First-principles data

[r²SCAN] orthorhombic barium zirconate (BaZrO3) in Imma, #74: modulus of rigidity = 95 GPa, Young's modulus of elasticity = 237 GPa; vs lab value: BaZrO3 (Pm-3m): shear modulus 97.2 GPa (polycrystal, 96% dense, 298 K), Young's modulus 243 GPa
[r²SCAN] orthorhombic VWNiPt3 in Pmm2, #25: average volume per atom = 14 Å³/atom
[r2SCAN+rVV10] monoclinic Zn2Be2SeS3 in P21, #4: modulus of rigidity = 47 GPa, Young's modulus of elasticity = 119 GPa
[r²SCAN] cubic Ta3Ni2Si in Fd-3m, #227: enthalpy of formation = -0.4 eV atom⁻¹
[r2SCAN+rVV10] tetragonal calcium chromate (CaCrO4) in I41/amd, #141: net spin moment = 0.0 μB per atom
[r2SCAN+rVV10] Ag2Mg7SnTe10 in P2, neutral Ag vacancy: net moment change per monovacancy (ΔM_vac) = 0.93 μB
[r²SCAN] orthorhombic PdPt2Au2 in Pmmn, #59: average volume per atom = 16 Å³/atom
[r2SCAN+rVV10] monoclinic KLa4Ti12Bi18 in C2/m, #12 (remark: the magnetic order is undecided): maximum local magnetic moment = 0.08 μB, volume magnetization μ_0M = 0.01 T, absolute DOS spin polarization at E_F = 1 %
[r²SCAN] orthorhombic Ti3RuO8 in Pmmm, #47: net spin moment = 0.0 μB per atom
[HSE06] monoclinic SrCa3Lu8O16 in Pm, #6: theoretical band-gap energy = 5.3 eV
[r2SCAN+rVV10] rhombohedral InMo3Re3Te6Se2 in R3, #146: modulus of rigidity = 34 GPa, Young's modulus of elasticity = 85 GPa
[r2SCAN+U] monoclinic MnV2O7 in Cc, #9: enthalpy of formation = -2.1 eV atom⁻¹
[r2SCAN+rVV10] orthorhombic SrBiO2Cl in Cmcm, #63: density = 6.18 g/cm^3, formation energy ΔE_cp relative to the most competing phases = -56 meV atom⁻¹, cohesive energy of the solid = 4.60 eV atom⁻¹
[r²SCAN] tetragonal MoO(SO4) in P4/n, #85: average volume per atom = 11 Å³/atom
[r2SCAN+rVV10] orthorhombic CsCuBeTe2 in Pbcm, #57: average volume per atom = 27 Å³/atom
[r²SCAN] orthorhombic InGa2Al3As6 in C222, #21: K_0 = 71 GPa